ordered Sc₀.₇₅Al₀.₂₅N (space group Pmmm, orthorhombic) (+1.5% biaxial strain in the (100) plane) was studied in DFT-PBEsol, where its cell volume per atom equals 10.8 Å^3/atom. Within r2SCAN+rVV10, cadmium telluride (remark: without LO-TO splitting) is found to have a highest phonon wavenumber at q = 0 (without LO–TO splitting) of 141 cm⁻¹. In the lab, it shows a highest zone-centre phonon of 141 cm⁻¹ (Raman scattering). lithium thioantimonate (space group I4̄3m, cubic) was studied in DFT (r2SCAN), where its electron effective mass m* equals 1.22 m_0. ordered Zr₀.₅Ti₀.₅Se₂ (space group P2/m, monoclinic) (+1.5% biaxial strain in the (100) plane, other dimensions held) was studied in r2SCAN+D3(BJ), where its computed E_gap equals 0.15 eV. BeMg₃Hg₃Te₇ (space group R3m, rhombohedral) was studied in SevenNet-0 (machine-learned potential), where its cell volume per atom equals 33.5 Å^3/atom. O3-sodium cobalt oxide (+2.4% uniaxial strain along [1-100]) was studied in DFT (r2SCAN) (remark: doubtful), where its strain energy per atom equals 5.046 meV per atom. Within DFT-PBEsol, Be₃HgS₂Se₂ (space group R3m, rhombohedral) is found to have a cell volume per atom of 18.0 Å^3/atom. cubic manganese hexafluorozirconate was studied in DFT-PBEsol, where its cell volume per atom equals 17.3 Å^3/atom. ordered ZnGa₀.₅Al₁.₅O₄ (space group Cm, monoclinic) was studied in PBE+D4, where its electron effective mass m* equals 0.32 m_0. Within DFT (LDA), Cu₂InScO₄ (space group P3̄m1, trigonal) is found to have a computed smallest direct gap of 1.177 eV. Within DFT (r2SCAN), ordered In₀.₄Al₀.₆N (space group R3̄m, rhombohedral) (remark: doubtful) is found to have a hole conductivity effective mass (directional harmonic mean) of 0.709 m_0. Within PET-OMat-S (machine-learned potential), Ge₃C (space group P4̄m2, tetragonal) (+3.6% shear strain between [100] and [001]) is found to have a strain energy per atom of 4.913 meV per atom and a shear stress of 2.519 GPa. Within DFT-PBEsol, an atomically thin sheet of SnGeRhVS₆ (remark: doubtful) is found to have a CBM depth below vacuum of 3.71 eV. Within DFT-PBE, Cs₄PbSnSe₆ (space group Cm, monoclinic) (+3% biaxial strain in the (001) plane) is found to have a cell volume per atom of 45.3 Å^3/atom. Within non-SCC DFTB (tight binding), 2H-SiC (space group P63mc) (started as wurtzite) is found to have an energy per atom referenced to the Imm2 structure of -582.4 meV per atom. niobium phosphide (space group I4₁md, tetragonal) was studied in AM05, where its computed E_gap equals 0.00 eV. Experimentally, it has a band gap of 0 eV (a metal, no gap). ordered Sc₀.₅Ga₀.₅N (space group Fd3̄m, cubic) was studied in DFT-PBEsol, where its cell volume per atom equals 10.3 Å^3/atom. Within DFT-PBEsol, Cs₂Pt₃S₂Se₂ (space group Fmm2, orthorhombic) (+2% biaxial strain in the (001) plane) is found to have a longest Pt bond length in the first coordination shell of 2.470 Å and an out-of-plane strain ε_⊥ for the (001) orientation of -2.237 %. Within MACE-MPA-0 (machine-learned potential), CoNi₄Si₁₀ (space group R3̄m, rhombohedral) is found to have a cell volume per atom of 13.3 Å^3/atom. Within rev-vdW-DF2, yttrium phosphide (space group Fm3̄m, cubic) is found to have a cell volume per atom of 22.6 Å^3/atom. In the lab, it shows a volume of 22.57 Å³/atom (diffraction). WZrSiGe (space group Pmm2, orthorhombic) was studied in PET-MAD-S 1.6 (machine-learned potential) (remark: doubtful: it relaxed to a cell whose proportions differ from the given one's by over 8%), where its cell volume per atom equals 17.0 Å^3/atom. Fe6PdNi (space group P4/mmm) (-1.5% biaxial strain in the (001) plane) was studied in DFT (r2SCAN), where its magnetic moment per atom equals 2.26 μB per atom. Within PBE+D3(BJ), Mo4S7Se (space group Pm) (+0.75% uniaxial strain along [010]) is found to have a cell volume per atom of 17.7 Å^3/atom. Within DFT (r2SCAN), ZrVN₂ (space group P4/mmm, tetragonal) is found to have a magnetic moment per atom of 0.54 μB per atom. Within hybrid DFT (HSE06), a sheet of MoS3 (+1% biaxial strain in its plane) is found to have a CBM depth below vacuum of 5.57 eV. ZrTaAlC (space group P3m1) was studied in MACE-MPA-0 (machine-learned potential), where its Voigt–Reuss–Hill shear modulus equals 91.11 GPa, its E_VRH equals 227.8 GPa, its frequency of the highest optical mode at Γ in the computed cell equals 546.4 cm⁻¹, its relative energy E_rel (reference: P3̄m1 ordering) equals -11.68 meV per atom, its ν_H equals 0.250 and its longitudinal sound speed in the polycrystalline material equals 5.756 km s⁻¹. ordered In₀.₅Ga₀.₅Se (space group P6̄m2, hexagonal) (+1.6% biaxial strain in the (0001) plane) was studied in PBE+D3(BJ), where its computed E_gap equals 0.18 eV. Within PET-MAD-S 1.6 (machine-learned potential), zirconium nitride (space group P6₃/mmc, hexagonal) is found to have a bulk modulus B of 242 GPa. Measurements on ZrN (Fm-3m) find a bulk modulus of 216 GPa (single crystal, from measured single-crystal elastic constants). Within DFT (LDA), Co₂Te₃ (space group R3̄, rhombohedral) (remark: doubtful) is found to have an E_form of -0.07 eV per atom. Within DFT-PBE, TaNb₆P₇ (space group R3̄m, rhombohedral) is found to have a volumetric mass density of 6.953 g cm⁻³, a mean nearest-neighbour (NN) spacing of 2.529 Å, a lattice parameter a of 3.587 Å, a lattice parameter c of 61.43 Å and a mean distance between the phosphorus site and the 6 closest atoms of 2.535 Å. AuGa₃ (space group Fm3̄m, cubic) was studied in PBE+D3(BJ), where its cell volume per atom equals 17.7 Å^3/atom. Within PET-OMAD-S+D3(BJ) (machine-learned potential), SnBiSbS₄ (space group I4̄m2, tetragonal) is found to have a lowest Γ-point phonon frequency excluding acoustic modes (imaginary reported as negative) of -143.9 cm⁻¹.